Computed values

Task: estimate the r2SCAN+rVV10 result for NiGa in P6/mmm.
Answer: formation energy -0.40 eV per atom
In experiments on NiGa (Pm-3m), the formation enthalpy is -89.81 kJ/mol (powder, 298 K, direct synthesis calorimetry).

Task: estimate the r2SCAN meta-GGA result for LiBeSb in F-43m.
Answer: density 4.17 g cm⁻³, energy relative to the most stable decomposition products 101 meV/atom and E_coh 2.88 eV per atom

Task: estimate the r2SCAN meta-GGA result for PdTe5 in P-3m1.
Answer: solar absorptance α_s (flat surface) 21 %, localized surface plasmon resonance quality factor −ε_1/ε_2 at 532 nm 1.47, reflectivity at 532 nm 79 % and visible light transmittance of a film 10 nm thick 19 %

Q: What does HSE06 hybrid DFT give for HgTh2N2Se2 in P-4m2?
A: The formation energy is -1.55 eV per atom.